DFT results

Within Meep, on r2SCAN, orthorhombic TiGeSi [Fdd2] is found to have a 365 nm extinction ratio as a wire-grid polarizer of 43.2 dB and a pass-axis transmittance of the wire grid at 365 nm of 62 %.

Within r2SCAN meta-GGA, the (102) facet of chalcopyrite magnesium germanium diphosphide is found to have a specific surface energy of 0.84 J/m^2.

tetragonal Cu2MgGeTe4 [I-42m] was studied in r2SCANh, where its theoretical lowest direct bandgap equals 0.96 eV, its density equals 5.38 g/cm³ and its formation energy with respect to competing phases equals 15 meV atom⁻¹.

hexagonal Y2IrGa3 [P63/mmc] was studied in r2SCAN meta-GGA, where its current spin polarization P (majority minus minority) equals 0.00 %, its lowest plasma frequency ωp along any direction equals 2.49 eV, its ħω_p (largest principal component) equals 3.12 eV, its electron mean free path–resistivity product λρ_0 equals 31.1 10⁻¹⁶ Ω m², its ρλ figure of merit along the optimum axis equals 20.6 10⁻¹⁶ Ω m² and its resistivity × electron MFP, worst axis equals 41.6 10⁻¹⁶ Ω m².

Within r2SCAN meta-GGA, tetragonal GdFe5Si3 [P4/mmm] is found to have a density of 6.96 g/cm³, a formation energy with respect to competing phases of 35 meV atom⁻¹, an E_coh of 4.96 eV/atom and a DOS at the Fermi level of 0.57 per eV per atom.

orthorhombic Ca3Au2Bi [Pnma] was studied in r2SCAN+rVV10, where its density equals 7.36 g/cm³, its formation energy with respect to competing phases equals 62 meV atom⁻¹, its E_coh equals 3.66 eV/atom and its DOS at the Fermi level equals 0.41 per eV per atom.

rhombohedral Tb3Mn2Co7 [R-3m] was studied in r2SCAN meta-GGA, where its shear modulus G equals 34 GPa and its modulus of elasticity equals 94 GPa.

tetragonal ordered Ga0.5Al0.5Sb [P-4m2] was studied in r2SCAN meta-GGA, where its κ_lat along the a axis at 300 K from the phonon Boltzmann equation in r2SCAN equals 45.14 W m⁻¹ K⁻¹, its lattice thermal conductivity along the b axis at 300 K (BTE, r2SCAN) equals 45.14 W m⁻¹ K⁻¹, its lattice thermal conductivity along the c axis at 300 K (BTE, r2SCAN) equals 40.40 W m⁻¹ K⁻¹, its thermal-conductivity-weighted median phonon mean free path at 300 K from r2SCAN BTE calculations equals 1153.4 nm, its directionally averaged lattice thermal conductivity κl at 300 K for a monoisotopic composition (Peierls–Boltzmann equation, r2SCAN) equals 44.49 W m⁻¹ K⁻¹ and its 4-phonon to total scattering rate ratio for heat-carrying modes (phonon BTE, r2SCAN, 300 K) equals 18.7 %.

The (013) facet of orthorhombic TaRu2 [Pnma] was studied in r2SCAN+rVV10, where its specific surface energy equals 3.09 J/m^2.

Within r2SCAN meta-GGA, tetragonal V5Mn4Ru [P4/mmm] is found to have an E_f of -0.24 eV/atom.

cubic Na6PdF8 [Fm-3m] was studied in HSE06 hybrid DFT, where its average volume per atom equals 13.6 Å³/atom.

Within r2SCAN with the gap of HSE06, with independent particles, monoclinic Ag2TiO3 (silver metatitanate) [C2/c] is found to have a film extinction coefficient at 365 nm of 0.21 and a film RI at 365 nm of 2.92.

Within r2SCAN meta-GGA, orthorhombic perovskite barium cerium oxide [Pnma] is found to have a density of 6.30 g/cm³, a formation energy with respect to competing phases of -39 meV atom⁻¹ and an E_coh of 6.33 eV/atom. As measured, it has a density of 6.355 g/cm³ (perovskite type, X-ray cell volume).

Within r2SCAN+rVV10, the (041) surface of NaBa2O [Cmme] is found to have a specific surface energy of 0.32 J/m^2.

Within r2SCAN+rVV10, with independent particles, monoclinic Mg3Bi2Te [C2/m] is found to have a film extinction coefficient at 193 nm of 2.22 and a film RI at 193 nm of 1.00.

Within r2SCAN meta-GGA, cubic Ca8Ni [Fm-3m] is found to have an E_f of -0.01 eV/atom.

orthorhombic CaPbTi2O6 [Pmc21] was studied in G0W0 from r2SCAN (with r2SCAN's spin-orbit coupling added), where its theoretical smallest direct gap from G0W0 with spin-orbit coupling equals 3.96 eV and its theoretical difference between the direct and fundamental band gaps (G0W0+SOC) equals 0.17 eV.

Within r2SCAN meta-GGA, the (110) facet of tetragonal CuCd2InSe4 [I-42m] is found to have a specific surface energy of 0.39 J/m^2.

Within HSE06 hybrid DFT, Ag2BeSiTe4 [I-4] is found to have an n-type Fermi surface complexity factor Nv*K* from HSE06 of 2.1, a HSE06 conduction-band effective mass in the light-mass direction of 0.33 m_0, a HSE06 electron effective mass along the heaviest direction of 0.41 m_0, a min[E_CB2(k) − E_CB1(k)] for k near the CBM (HSE06) of 0.41 eV, an assured HSE06 conduction-band complexity factor of 2.1 and an assured HSE06 electron DOS effective mass of 0.58 m_0.

Within r2SCAN+rVV10, rhombohedral Er2CTe [R-3m] (temperature: 300) is found to have a 4-phonon to total scattering rate ratio for heat-carrying modes (phonon BTE, r2SCAN, 300 K) of 11.3 %, a thermal-conductivity-weighted median phonon mean free path at 300 K from r2SCAN BTE calculations of 20.7 nm and an increase in lattice thermal conductivity on isotopic purification at 300 K (dispersion-corrected r2SCAN) of 5.13 %.

Within r2SCAN meta-GGA, rhombohedral BaSn2P2 [R-3m] is found to have a minimum eigenvalue of the hole effective-mass tensor of 0.32 m_0, a largest principal effective mass of holes of 0.35 m_0, a valence-band DOS effective mass of 0.29 m_0, a VB1–VB2 splitting at the VBM of 2.00 eV, a minimum VB1–VB2 splitting over states near the VBM of 1.87 eV and an abs(Ev↑ − Ev↓) of 0.00 eV.

BaCu2SnS4 [P3121] (temperature: 300) was studied in Boltzmann equation in the hybrid HSE06, where its mean phonon thermal conductivity at 300 K from Boltzmann transport with the HSE06 hybrid functional equals 1.53 W m⁻¹ K⁻¹, its lattice contribution to the thermal conductivity at 300 K, minimized over direction (Boltzmann equation, HSE06 hybrid functional) equals 1.47 W m⁻¹ K⁻¹, its HSE06 Boltzmann-transport lattice thermal conductivity anisotropy (highest/lowest direction) at 300 K equals 1.06, its average phonon linewidth-to-frequency ratio at 300 K from the Boltzmann transport equation with HSE06 equals 4.70 % and its HSE06 BTE fraction of phonon thermal conductivity arising from intermode tunneling at 300 K equals 12.59 %.

cubic Nb4Co2N [Fd-3m] was studied in r2SCAN meta-GGA, where its shear modulus G equals 103 GPa and its modulus of elasticity equals 269 GPa.

Within PET-MAD, anharmonic (SCPH), at 300 K, on a structure that the potential relaxed and DFT didn't, monoclinic Ba5Si8O21 [C2/c] (temperature: 300) is found to have an equilibrium volume at 300 K (SCPH, MLIP) of 15.93 Å³/atom. In experiments on Ba5Si8O21 (C2/c), the volume is 15.52 Å³/atom (diffraction).

The (101) surface of SrGaP [Pnma] was studied in r2SCAN meta-GGA, where its specific surface energy equals 0.73 J/m^2.

Within r2SCAN meta-GGA, tetragonal CaMg2UN4 [I4/mmm] is found to have a bulk modulus B of 149 GPa.

The (213) surface of SrCrO4 [I41/a] (no spin) was studied in r2SCAN meta-GGA, where its ionization potential (IP) equals 7.47 eV.

Within r2SCAN meta-GGA, the (100) facet of orthorhombic SrLu2S4 [Pnma] is found to have an ionization potential (IP) of 5.04 eV.

Within r2SCAN meta-GGA, orthorhombic BaZnGeSe4 [Ama2] is found to have an average volume per atom of 29.4 Å³/atom.

Ba2MnTe3 [Pnma] was studied in r2SCAN meta-GGA, where its bulk modulus B equals 31 GPa.

tetragonal YMn4Al8 [I4/mmm] was studied in r2SCAN+DMFT at 600 K with a fixed double counting, where its relative resistivity variation (assumed scattering rate 1/τ → 0.1/τ) equals 33 %, its DMFT-calculated S²/ρ in the PM phase at 600 K equals 0.0 μW/(cm K²) and its κel (DMFT, PM phase, T = 600 K) equals 13.4 W m⁻¹ K⁻¹.

orthorhombic SrTeO4 (strontium tellurate) [Pbcn] was studied in the Bethe-Salpeter equation (on r2SCAN's bands), where its Bethe-Salpeter binding energy Eb of the first singlet exciton equals 1.041 eV, its energy of the lowest singlet exciton relative to the lowest triplet equals 269.0 meV, its polarization-maximized oscillator strength of the lowest bright excitonic transition equals 2.3 per nm³, its total oscillator strength f_tot of the first bright exciton equals 0.78 per nm³, its energy of the first non-dark singlet exciton relative to the lowest singlet equals 20 meV and its first bright exciton energy above S1 equals 544 meV.